Computed values

- tetragonal spinel V2MnO4 (I41/a, #88), u: 8.0, double counting: following, kelvin: 600: PBEsol+DMFT at 600 K with U = 8 eV smaller of the magnetic-ion shares of the valence and conduction band edge states in DMFT, taken as 0 when no gap exists or a wide band sets it 85 %
- Ga2ZnGeN4 (I-4, #82): HSE06 computed minimum direct band gap 2.91 eV [experiment: Ga2ZnGeN4 (alloy, P63mc): band gap 3.02 eV]
- Au3Mn (P63/mmc, #194): r2SCAN largest atom-resolved magnetic moment 4.36 Bohr magnetons, saturation magnetization 0.00 T, unsigned degree of spin polarisation at EF 0.0 %, ferromagnetic stabilization energy relative to the lowest competing magnetic order -18 meV per magnetic atom
- MnZrW2I12 (P2/m): r2SCAN+U+rVV10 (remark: the magnetic order is undecided) net magnetic moment μ 0.31 μ_B/atom